Computed values

- C$_6$H$_{10}$N$_2$O$_4$ (#72): r2SCAN+D3(BJ) lowest zone-center optical phonon frequency (negative if imaginary) 68.07 cm-1
- AgCuAuI$_2$Br$_2$ (#39): DFT-r2SCAN cell volume per atom 30.6 Å³/atom
- SrC2 (P-1), on the lattice of CaC2: DFT-PBEsol calculated energy gap 0.79 eV
- TiSi (Cmmm), +0.5% uniaxial strain along [001]: SG4 (remark: without LO-TO splitting) top zone-centre optical mode 365 cm-1
- Ca$_2$Mo$_2$NO$_5$ (#123), on the lattice of Sr2Mo2NO5: DFT-r2SCAN nearest-neighbor distance averaged over all atoms 2.132 angstrom, average distance from the Ca site to its 12 nearest neighbors 2.805 angstrom
- manganous pyrophosphate (#12), on the lattice of Co2P2O7: HSE06+BSE electron–hole binding energy of the lowest direct excitonic state 0.866 eV, n(589 nm) with excitonic effects 1.718 [experiment: unstrained Mn2P2O7 (C2/m): refractive index 1.695 (at 589 nm)]
- SnPtS$_4$ (#74): DFT-HSE06 a 7.118 angstrom, cell parameter along the b axis 7.342 angstrom, c-axis length 10.14 angstrom, D$_{calc}$ 5.542 g/cm³, nearest-neighbor distance averaged over all atoms 2.410 angstrom
- TiNi$_3$ (#194): DFT-r2SCAN D$_{calc}$ 8.133 g/cm³, nearest-neighbor distance averaged over all atoms 2.472 angstrom, a 5.058 angstrom, c-axis length 4.127 angstrom, average distance from the Ti site to its 12 nearest neighbors 2.542 angstrom
- SnPtS3Te (P3m1), +1.6% uniaxial strain along [11-20], other dimensions held: r2SCAN+rVV10 N(E) within ~0.2 eV of E$_F$ 0.212 states/eV per atom, strain-induced change in total energy 2.046 meV per atom, σ$_{uniaxial}$ (tensile > 0) 2.056 GPa
- GaAl$_3$As$_2$P$_2$ (#6): GLLB-SC calculated energy gap 2.50 eV
- Cu2HgSnSe4 (Pmm2): DFT-PBEsol cell volume per atom 24.3 Å³/atom [experiment: Cu2HgSnSe4 (I-42m): volume 24.25 Å³/atom (diffraction)]
- PbZn$_2$Se$_2$Te (#71): DFT (LDA) (remark: doubtful: it includes the strain energy of another functional's geometry) formation energy -0.27 eV/atom
- Ti$_4$N$_5$ (#87): DFT (LDA) (remark: doubtful: it includes the strain energy of another functional's geometry) formation energy -1.88 eV/atom
- PdNi$_5$ (#12), on the lattice of FeNi5: DFT-PBEsol nearest-neighbor distance averaged over all atoms 2.406 angstrom, average distance from the Pd site to its 12 nearest neighbors 2.493 angstrom
- Ti$_{12}$Cu$_3$Ni (#139), +1% uniaxial strain along [110]: DFT-r2SCAN a 5.810 angstrom, c-axis length 14.79 angstrom, D$_{calc}$ 5.481 g/cm³, nearest-neighbor distance averaged over all atoms 2.703 angstrom, smallest first-neighbour distance of nickel 2.640 angstrom, longest Ni–neighbour distance in the first coordination sphere 2.905 angstrom
- IrSeBr (#59): r2SCAN+D3(BJ) a 3.703 angstrom, cell parameter along the b axis 4.873 angstrom, c-axis length 7.733 angstrom, D$_{calc}$ 8.356 g/cm³, nearest-neighbor distance averaged over all atoms 2.480 angstrom, smallest first-neighbour distance of selenium 2.446 angstrom